{"compound": "Cs4RuO4", "space_group": "C2/m, monoclinic", "system": "(010) surface, 6.6 Å film", "method": "DFT (PBEsol)", "magnetic moment [μB per atom]": 0.22}
{"compound": "AuAlS2", "space_group": "R-3m, rhombohedral", "method": "DFT (PBEsol)", "bulk modulus [GPa]": 86}
{"compound": "Hf5ZrRu6", "space_group": "Cmmm", "system": "neutral Ru-on-Hf antisite (site 2 of 3), 36-atom cell", "method": "r2SCAN meta-GGA", "density of states within about 0.4 eV of the Fermi level [states/eV per atom]": 0.387}
{"compound": "β-RbCrCl3", "space_group": "C2/m, monoclinic", "method": "HSE06 hybrid DFT", "remark": "not the ground state", "largest spin moment on one atom [μB]": 3.613}
{"compound": "Ti2SiAsTe2", "system": "neutral Si vacancy in a sheet, 24-atom cell", "method": "HSE06 hybrid DFT", "density of states within about 0.4 eV of the Fermi level [states/eV per atom]": 0.364}
{"compound": "ZrHgS2", "space_group": "R-3m, rhombohedral", "system": "(11-20) surface, 7.2 Å film", "method": "HSE06 hybrid DFT", "surface energy [J/m²]": 0.47}
{"compound": "Ga3Al2As5", "space_group": "I-4m2, tetragonal", "system": "silicon substituting for gallium (Si_Ga) (site 2 of 2), 1 in 9", "method": "HSE06 hybrid DFT", "remark": "doubtful: it includes the strain energy of another functional's geometry", "substitution energy [eV]": 2.03}
{"compound": "scandium sesquisulfide", "space_group": "Fddd, orthorhombic", "system": "nickel substituting for scandium (Ni_Sc) (site 2 of 2), 1 in 16", "method": "r2SCAN+rVV10", "net spin moment of the cell [μB]": 1, "largest spin moment on one atom [μB]": 0.930}
{"compound": "double perovskite barium calcium tungstate", "space_group": "Fm-3m, cubic", "system": "(110) surface, 5.9 Å film", "method": "r2SCAN meta-GGA", "surface energy [J/m²]": 1.03}
{"compound": "Fe3Al2Si3", "space_group": "P-1, triclinic", "system": "copper substituting for aluminum (Cu_Al) (13-fold site), 1 in 8", "method": "DFT (PBEsol)", "remark": "doubtful: the moment doesn't fit the electron count, so bands are partly filled on this k-mesh", "net spin moment of the cell [μB]": 0.724, "largest spin moment on one atom [μB]": 0.236}
{"compound": "Mn3Ir2Se8", "space_group": "C2/m, monoclinic", "method": "r2SCAN meta-GGA", "remark": "not the ground state", "calculated band gap [eV]": 0.00}
{"compound": "PtVMoSe6", "system": "neutral Mo-on-Se antisite (next to 2 Mo and 1 Pt) in a sheet, 27-atom cell", "method": "optB86b-vdW", "density of states within about 0.4 eV of the Fermi level [states/eV per atom]": 0.486}
{"compound": "BTO", "space_group": "C2/m, monoclinic", "method": "rigid-ion Morse (force field)", "volume [Å³ per atom]": 17.0, "observed": "BaTiO3 (R3m): volume = 12.84 Å³/atom (diffraction)"}
{"compound": "KLi2AcBi2", "space_group": "P-3m1, trigonal", "system": "cadmium substituting for lithium (Cd_Li), 1 in 8", "method": "r2SCAN meta-GGA", "lattice constant a [Å]": 4.912, "lattice constant c [Å]": 9.282, "mean distance from the doped site to its 3 nearest neighbours [Å]": 2.938, "change in volume per atom [%]": 0.834}
{"compound": "Co4Ni", "space_group": "C2/m, monoclinic", "system": "(100) surface, 3.5 Å film", "method": "rev-vdW-DF2+SOC", "work function [eV]": 4.79}
{"compound": "Ruddlesden-Popper barium orthostannate", "space_group": "I4/mmm, tetragonal", "system": "bismuth substituting for tin (Bi_Sn), 1 in 5", "method": "HSE06 hybrid DFT", "calculated widest gap near the Fermi level [eV]": 1.850, "calculated gap between filled and empty levels [eV]": 0.958, "net spin moment of the cell [μB]": 1, "largest spin moment on one atom [μB]": 0.234}